Calculations on C₃Ge₃HfSi₅ (Pm, monoclinic) with PET-OMat-S (machine-learned potential) yield a cell volume per atom of 15.6 Å^3/atom.
Measurements on Cl2CoH4O2 (C2/m) find a volume of 12.24 Å³/atom (298 K, diffraction). Calculations on Cl₂CoH₄O₂ (Immm, orthorhombic) with AM05 (remark: doubtful: the cell's symmetry or starting geometry may have kept it from a lower structure) yield a cell volume per atom of 12.6 Å^3/atom.
In experiments on unstrained LaO9Ta3 (Pnma), the volume is 12.11 Å³/atom (diffraction). With GGA-PBEsol, we obtain for LaO₉Ta₃ (C2/m, monoclinic) (uniaxially strained by +2% along [010]) a cell volume per atom of 14.1 Å^3/atom.
Experiment gives CdTe (F-43m) a volume of 34.01 Å³/atom (diffraction). Calculations on wurtzite CdTe with Stillinger-Weber (force field) yield a cell volume per atom of 34.0 Å^3/atom.
In experiments on NiFe (P4/mmm), the volume is 11.49 Å³/atom (diffraction). With PET-OMat-S (machine-learned potential), we obtain for NiFe (Pm-3m) a cell volume per atom of 11.4 Å^3/atom.
Calculations on GaInSeTe (Ima2, orthorhombic) (uniaxially strained by -1% along [100]) with r²SCAN yield a cell volume per atom of 28.5 Å^3/atom.
With DFT-LDA, we obtain for Pb₆S₅Se (P3̄m1, trigonal) a cell volume per atom of 24.9 Å^3/atom.
With SevenNet-0 (machine-learned potential), we obtain for GeNbSb (P4/nmm, tetragonal) (uniaxially strained by +3% along [110]) a cell volume per atom of 19.8 Å^3/atom.
Calculations on BN₂Sc (P4/mmm, tetragonal) with GGA-PBEsol yield a cell volume per atom of 9.1 Å^3/atom.
Experimentally, FeCl2 (R-3m) has a volume of 21.91 Å³/atom (diffraction). With rev-vdW-DF2, we obtain for 1T-FeCl2 (P-3m1) a cell volume per atom of 20.3 Å^3/atom.
Calculations on AuPd₂PtZn₄ (Pmmm, orthorhombic) with GGA-PBE yield a cell volume per atom of 14.8 Å^3/atom.
As measured, Co (Fm-3m) has a volume of 11.17 Å³/atom (diffraction). Calculations on Co (Fm-3m) (no spin) with DFT-LDA yield a cell volume per atom of 9.6 Å^3/atom.
With SevenNet-l3i5+D3(BJ) (machine-learned potential), we obtain for BiBr₆Cs₂Tl (Fm3̄m, cubic) a cell volume per atom of 42.1 Å^3/atom.
Calculations on Be2YN2Cl (P-6m2) (-0.8% biaxial strain in the (0001) plane) with PET-OMat-S (machine-learned potential) yield a cell volume per atom of 11.7 Å^3/atom.
In the lab, GeO2 (P3121) shows a volume of 13.54 Å³/atom (298 K, diffraction). With GGA-PBE, we obtain for α-quartz GeO2 (P3121) a cell volume per atom of 14.2 Å^3/atom.
With GGA-PBE, we obtain for Cu6SnGe (Pmm2) a cell volume per atom of 13.8 Å^3/atom.
Calculations on LiNiOS (R3m, rhombohedral) (pressure: 16 GPa) with GGA-PBEsol yield a cell volume per atom of 9.6 Å^3/atom.
Calculations on LaCu2Si2 (I4/mmm) (+4.5% uniaxial strain along [110]) with DFT-LDA yield a cell volume per atom of 16.6 Å^3/atom.
Calculations on Co₄NiRh₂ (Imm2, orthorhombic) (biaxially strained by -0.8% in the (100) plane) with PET-OMat-S (machine-learned potential) yield a cell volume per atom of 11.8 Å^3/atom.
With EAM (force field), we obtain for Co₃PdPt₂ (P4/mmm, tetragonal) (uniaxially strained by -1.6% along [110]) a cell volume per atom of 12.9 Å^3/atom.
With GGA-PBEsol, we obtain for Al₂InSb₃ (Cm, monoclinic) a cell volume per atom of 31.0 Å^3/atom.
With GGA-PBEsol, we obtain for In2BSbAs2 (Imm2) (-0.75% biaxial strain in the (001) plane) a cell volume per atom of 24.1 Å^3/atom.
With r²SCAN, we obtain for GePd₆Si₂ (P6̄, hexagonal) (uniaxially strained by +1% along [0001]) a cell volume per atom of 14.5 Å^3/atom.
With GFN1-xTB (tight binding), we obtain for ordered Sn₀.₄Ge₀.₂Si₀.₄ (R3m, rhombohedral) (biaxially strained by +2% in the (0001) plane) a cell volume per atom of 27.3 Å^3/atom.
Measurements on K2N6NiO12Sr (Fm-3) at ambient pressure find a volume of 13.18 Å³/atom (diffraction). With GGA-PBEsol, we obtain for K₂N₆NiO₁₂Sr (Fm3̄, cubic) (pressure: 4.5 GPa) a cell volume per atom of 11.6 Å^3/atom.
With PBE+D3(BJ), we obtain for PtSe₄Zr (P3̄m1, trigonal) a cell volume per atom of 22.2 Å^3/atom.
Calculations on GeInO₇SiY (P1, triclinic) with r²SCAN yield a cell volume per atom of 12.9 Å^3/atom.
With GGA-PBEsol, we obtain for MgO₆Zn₅ (P3m1, trigonal) (biaxially strained by -1.5% in the (101̄0) plane) a cell volume per atom of 11.7 Å^3/atom.
Calculations on AlB3N2P2 (Amm2) with GFN1-xTB (tight binding) (remark: doubtful: it relaxed to a cell whose proportions differ from the given one's by over 8%) yield a cell volume per atom of 11.0 Å^3/atom.
Calculations on AlAs₃In₂ (Imm2, orthorhombic) with GGA-PBE yield a cell volume per atom of 27.5 Å^3/atom.
With GGA-PBE, we obtain for O₅Sr₂W (Pnma, orthorhombic) (biaxially strained by +2% in the (001) plane) a cell volume per atom of 14.5 Å^3/atom.
With PBE+D3(BJ), we obtain for Na2Sb2TeSe3 (Pm) (-1% biaxial strain in the (001) plane) a cell volume per atom of 26.5 Å^3/atom.